Benchmark for C6H5O3N (P21)

Volume
- measured: 9.62 Å³/atom (200 K, diffraction)
- measured: 10.30 Å³/atom (298 K, diffraction)
- calculated, r2SCAN+rVV10: 9.12 Å³/atom